Calculated properties

* InYAl4N6 [Cm]: DFT (r2SCAN) calculated band gap 2.66 eV
* CuZnO2 [R-3m], at 12 GPa: HSEsol calculated band gap 0.00 eV
* Ba2MgF6 [P-3m1]: HSE06@PBE calculated band gap 7.16 eV
* ordered Ga0.75Al0.25N [P3m1], -2.4% isotropic strain within the (10-10) plane: HSE06@PBE calculated band gap 3.85 eV; vs measured: Ga0.75Al0.25N (alloy, P63mc): band gap 3.95 eV (film, 106 nm, 300 K, spectroscopic ellipsometry)
* BaTiO3 (BTO) [Amm2], +1.2% isotropic strain within the (001) plane: GLLB-SC calculated band gap 4.20 eV; vs measured: unstrained BaTiO3 (tetragonal, P4mm): band gap 3.3 eV
* Ga4P3Sb [Cm]: DFT (PBE) calculated band gap 0.17 eV
* In3GaTe2Se2, sheet, -2% uniaxial strain in its plane, at right angles to a shortest lattice vector: DFT (PBEsol) calculated band gap 1.30 eV
* YScInN3 [P3m1], (0001) in-plane biaxial strain of +3%, no out-of-plane cell relaxation: revPBE calculated band gap 1.28 eV
* HgZnTe2 [P3m1]: B3PW91 calculated band gap 1.00 eV
* In2GaPSb2 [Imm2], [100], [001] shear strain component = +3.6%: DFT (LDA) calculated band gap 0.00 eV
* ordered Mg0.75Cd0.25Se [P-43m]: revPBE+D3(BJ) calculated band gap 2.38 eV
* CaCH2O3Cl [C2/m], -0.5% biaxial strain in the (001) plane: DFT (PBEsol) calculated band gap 3.48 eV